Measurements on AuSn (P63/mmc) find a formation enthalpy of -30.5 kJ/mol (at 273 K, by metal solution calorimetry).
Q: What does r²SCAN+rVV10 give for δ-AuSn (space group P63/mmc, No. 194)?
A: The enthalpy of formation is -0.14 eV/atom.